BeIBr in Ima2, -3.6% (001) biaxial strain by HSE06@PBE -> calculated electronic band gap 5.24 eV
LiFePO4 in Pnma, -2% biaxial strain in the (001) plane by DFT (r2SCAN) (remark: not the ground state) -> total magnetic moment per atom 0.57 μB per atom [observed: unstrained LiFePO4 (orthorhombic olivine, Pnma): saturation moment per atom = 0.6286 μB (single crystal, in a saturating field, 5 K, pulsed-field magnetization)]
MnP-type SnPd, +1% (100) biaxial strain by LAK -> N(E) within ~0.2 eV of EF 0.231 states/eV per atom
STO in P63/mmc, under uniaxial strain of +1% in the [1-100] direction by rigid-ion Morse (force field) -> V/N 12.6 Å³ per atom [observed: unstrained SrTiO3 (Pm-3m): volume = 11.91 Å³/atom (diffraction)]
BaPbHf2O6 in Pmm2 by DFT-PBE (remark: doubtful) -> hole effective mass mh* harmonically averaged over directions 1.593 mₑ
Al2Ir in I4/mmm by DFT (r2SCAN) (remark: doubtful: the cell is unstable against strain in DFT) -> C11 155.0 GPa, C12 271.4 GPa, C13 125.9 GPa, C33 374.6 GPa, C44 150.7 GPa
NbHfCN in P2/m by DFT (r2SCAN) -> N(E) within ~0.4 eV of EF 0.315 states/eV per atom, ΔE relative to the R3m configuration 8.927 meV/atom
WO3 in Cmcm by vdW-DF-cx -> me* 0.34 mₑ [observed: WO3 (P21/c): electron mass = 0.9 m_e (298 K, approximate value)]
Al7CoTa4 in Imm2 by DFT-PBE -> total magnetic moment per atom 0.05 μB per atom
TiTa3Si8 in C222, under uniaxial strain of +1.2% in the [010] direction by WC -> calculated electronic band gap 0.00 eV
rock-salt silver(I) chloride in Fm-3m by r²SCAN+D3(BJ) -> ν_VRH 0.428, polycrystalline P-wave velocity 3.420 km s⁻¹, vt (polycrystal) 1.211 km s⁻¹, Debye temperature from elastic wave velocities 149.0 K [observed: Poisson's ratio = 0.41 (cerargyrite), longitudinal speed of sound = 3.114 km/s (rock salt, 295 K, Hill average of single-crystal elastic constants, ultrasonic pulse), transverse speed of sound = 1.206 km/s (rock salt, 300 K, Hill average of single-crystal constants, ultrasonic pulse), Debye temperature = 161 K (single crystal, from elastic constants)]
Ga2InSb3 in Imm2 by TPSS (remark: doubtful: it includes the strain energy of another functional's geometry) -> formation energy from the elements -0.10 eV/atom
TaReSe4 in P-6m2 by PBE+D3(BJ) -> N(E) within ~0.2 eV of EF 0.775 states/eV per atom
Ge9C in Cm, +1.5% (010) biaxial strain by GFN1-xTB (tight binding) -> N(E) within ~0.2 eV of EF 0.041 states/eV per atom, energy relative to the unstrained structure 4.252 meV/atom, average of the two in-plane principal stresses (tension taken as positive) 2.089 GPa
ZrWC in P3m1, -0.75% biaxial strain in the (11-20) plane by DFT (r2SCAN) -> V/N 14.3 Å³ per atom
PbCa3 in Pm-3m, -2% (110) biaxial strain by DFT (r2SCAN) -> density 4.378 g cm⁻³, mean nearest-neighbor separation 3.497 Å, shortest Ca–neighbor distance in the first coordination shell 3.497 Å, longest Ca–neighbour distance in the first coordination sphere 3.590 Å, lattice strain Δd/d0 of the (110) planes 0.615 %
Ge2SSe in Pmc21 by PET-MAD-S 1.6 (machine-learned potential) (remark: doubtful: it includes the strain energy of another functional's geometry) -> ΔE relative to the Pmn21 configuration 0.420 meV/atom
Ti4LaPb2NaO12 in P-42m by DFT (r2SCAN) -> calculated direct band gap 2.147 eV
CuPt-ordered GaAlAs2 in R3m by DFT (r2SCAN) -> cell parameter a 4.012 Å, c lattice constant 19.65 Å, density 4.485 g cm⁻³, mean nearest-neighbor separation 2.455 Å
tetragonal LaOBiS2, under uniaxial strain of +0.75% in the [110] direction by r²SCAN+rVV10 -> calculated direct band gap 1.099 eV [observed: unstrained LaOBiS2 (layered BiS2-type, P4/nmm): band gap = 1.1 eV (ceramic, 300 K, ultraviolet photoemission)]
ZnPbSSe in P3m1 by DFT (LDA) -> me* 0.56 mₑ
Li3CsS2 in P-3m1 by WC (remark: doubtful: it includes the strain energy of another functional's geometry) -> formation energy from the elements -1.01 eV/atom
Co5MgF12 in Cmmm by DFT (r2SCAN) -> largest on-site spin moment 2.770 Bohr magnetons
molybdenum mononitride in P63/mmc, (10-10) biaxial strain, ε∥ = +1.6%, ε⊥ = 0 by DFT-PBE -> mean nearest-neighbor separation 2.180 Å, shortest Mo–neighbor distance in the first coordination shell 2.161 Å, longest Mo–neighbour distance in the first coordination sphere 2.244 Å